Calculated properties

[DFT-r2SCAN] Bi5 La6 Sb1 (space group C2/m, #12), -1.5% [100] uniaxial strain: average volume per atom = 36.4 Å³/atom
[PET-MAD-S 1.6+D3(BJ) (machine-learned potential)] As4 Hg1 Mg4 Zn1 (space group P3m1, #156), -3% [0001] uniaxial strain: average volume per atom = 20.1 Å³/atom
[rev-vdW-DF2] Br1 Cl3 Mo1 O1 (space group P1, #1): average volume per atom = 23.7 Å³/atom
[PET-OMat-S (machine-learned potential)] orthorhombic Cu2GeSe3: average volume per atom = 22.3 Å³/atom; vs observed: Cu2GeSe3 (Cc): volume = 21.48 Å³/atom (293 K, diffraction)